Computed values

[r²SCAN+U] orthorhombic BaCrO3 (#20): effective mass of holes in the a direction = 5.5 m_0, m*_h,∥c = 9.4 m_0
[r²SCAN] monoclinic Sc3Pt4Al7 (#12): average QTAIM atomic volume of Sc = 11.4 Å³, average QTAIM atomic volume of Pt = 34.8 Å³, average QTAIM atomic volume of Al = 9.2 Å³
[r²SCAN] huntite-type yttrium gallium borate (#155): average QTAIM atomic volume of Y = 12.7 Å³, average QTAIM atomic volume of Ga = 6.9 Å³, average QTAIM atomic volume of B = 1.4 Å³, average QTAIM atomic volume of O = 12.7 Å³
[HSE] Zn2IrBr8 (C2/m): computed energy gap = 1.1 eV
[r²SCAN+U] tetragonal CuCoAlO4 (#91): saturation magnetization = 0.18 T, spin polarisation at the Fermi level = -100 %
[r²SCAN] orthorhombic Ta2Al5Ge5 (#63): ε_2^inter(3 eV) = 28, ε_2^inter(5 eV) = 13
[r²SCAN] tetragonal V3Ir4Zn (#123): mean Bader charge on vanadium atoms = 1.26 e, mean Bader charge on iridium atoms = -1.07 e, mean Bader charge on zinc atoms = 0.50 e
[r²SCAN] orthorhombic Nb5Sb (#65): density of electronic states at ε_F = 0.79 per eV per atom
[r²SCAN+rVV10] orthorhombic Ba4BiSbO (#63): effective mass of holes in the a direction = 0.26 m_0, m*_h,∥c = 0.26 m_0, hole mass along the b-axis = 9.7 m_0
[r²SCAN shifted to the HSE06 gap] CaLaAgS3 (Pnma): index of refraction along a at a wavelength of 589 nm = 2.67, refractive index at 589 nm for light polarized along b = 2.66, index of refraction along c at a wavelength of 589 nm = 2.69
[r²SCAN] tetragonal Ti2CoIr2CuIn2 (#115): Ti 3d partial density of states at the Fermi level per eV per Ti atom = 0.98, Co 3d partial density of states at the Fermi level per eV per Co atom = 0.43, Ir 5d partial density of states at the Fermi level per eV per Ir atom = 0.39, Cu 3d partial density of states at the Fermi level per eV per Cu atom = 0.23, In 5s partial density of states at the Fermi level per eV per In atom = 0.030, In 5p partial density of states at the Fermi level per eV per In atom = 0.32
[r²SCAN] Ba3Y2O5Br2 (I4/mmm): m_h* (ab plane) = 1.1 m_0, m*_h,∥c = 34 m_0
[r²SCAN] orthorhombic BaSrSnGe (#38): V_zz(Ba) = 1.06 ×10²¹ V/m², quadrupole asymmetry parameter for barium = 0.72, size of the Ba NMR quadrupolar coupling C_Q = 6.02 MHz, highest NQR transition frequency for Ba = 3.26 MHz, V_zz(Sr) = 2.89 ×10²¹ V/m², quadrupole asymmetry parameter for strontium = 0.98
[r²SCAN] monoclinic Y3Ag4Al2 (#12): ε_1 at 633 nm = -8.5, optical dielectric constant (imaginary part, 633 nm) = 11
[r²SCAN shifted to the HSE06 gap] CaY2O4 (Fd-3m): n_∞ = 1.83, high-frequency dielectric constant ε_∞ = 3.34, refractive index at 589 nm = 1.85, Abbe's number = 42, optical absorption edge at 1 μm⁻¹ (direct transitions only) = 5.98 eV, computed offset of the absorption onset above the band gap = 0.18 eV
[r²SCAN] tetragonal Pd5TlSb (#123): Pd 4d partial density of states at the Fermi level per eV per Pd atom = 0.11, Tl 6s partial density of states at the Fermi level per eV per Tl atom = 0.040, Tl 6p partial density of states at the Fermi level per eV per Tl atom = 0.16, Sb 5s partial density of states at the Fermi level per eV per Sb atom = 0.022, Sb 5p partial density of states at the Fermi level per eV per Sb atom = 0.31
[r²SCAN] trigonal Ta3Cr8Al (#156): V/N = 13 Å^3/atom
[r²SCAN] tetragonal V3Pd2 (#139): average QTAIM atomic volume of V = 11.8 Å³, average QTAIM atomic volume of Pd = 17.4 Å³
[r²SCAN] Sc2NiRh (Fm-3m): bulk elastic modulus = 132 GPa
[r²SCAN] spinel trigermanium tetranitride: bulk elastic modulus = 247 GPa [measured: bulk modulus = 295 GPa (powder, high-pressure equation of state)]
[r²SCAN+rVV10] hexagonal Na3Ca3GaSb4 (#186): V/N = 30 Å^3/atom
[r²SCAN] tetragonal Na3FeH7 (#136): m_h* (ab plane) = 38 m_0
[r²SCAN] Ti3Sn (Pmmn): shortest Ti–Ti distance = 2.83 angstrom, closest Ti–Sn contact distance = 2.88 angstrom
[r²SCAN] CsCl-type NdMg: wavelength of the dip in R(λ) = 400 nm, dip reflectance = 51 %
[r²SCAN+rVV10] rhombohedral Ca2SnS (#166): V_zz(Ca) = -0.92 ×10²¹ V/m², quadrupole asymmetry parameter for calcium = 0.00, size of the Ca NMR quadrupolar coupling C_Q = 0.903 MHz, highest NQR transition frequency for Ca = 0.193 MHz, V_zz(Sn) = -41.9 ×10²¹ V/m², quadrupole asymmetry parameter for tin = 0.00
[r²SCAN] rhombohedral CaYPS (#160): K/G = 1.41, compressional wave velocity = 6.34 km s⁻¹, sound velocity v_T (shear mode) = 3.83 km s⁻¹, mean sound speed = 4.24 km s⁻¹, θ_D = 441 K, κ_L,min = 0.95 W/(m·K)
[r²SCAN] hexagonal Pt2GaSn (#187): ρλ figure of merit along the worst transport axis = 16.0 ×10⁻¹⁶ Ω m²
[r²SCAN] Li5Ni3N3 (P-62m): ε_2^inter(0.5 eV) = 2.3, ε_2^inter(0.75 eV) = 2.7, ε_2^inter(1 eV) = 4.5, ε_2^inter(1.25 eV) = 3.3, ε_2^inter(1.5 eV) = 2.8, ε_2^inter(2 eV) = 4.4
[r²SCAN+U] K2CdPu3O12 (P-1): formation energy = -2.3 eV/atom
[r²SCAN] Y6SeS5 (C2/m): Y 4d orbital occupancy per atom = 2.2, Se 4p orbital occupancy per atom = 4.7, occupied Se 4p band center relative to the Fermi level = -5.08 eV, S 3p orbital occupancy per atom = 4.6, occupied S 3p band center relative to the Fermi level = -5.60 eV
[r²SCAN] tetragonal Ba4Sm2Cu2O9 (#118): V/N = 16 Å^3/atom [measured: volume = 16.50 Å³/atom (diffraction)]
[r²SCAN] hexagonal AgAuZn6 (#187): lightness in the CIE L*a*b* color space = 86, colour parameter a* = -3, b* value = -5, chroma in the CIE L*a*b* colour space = 6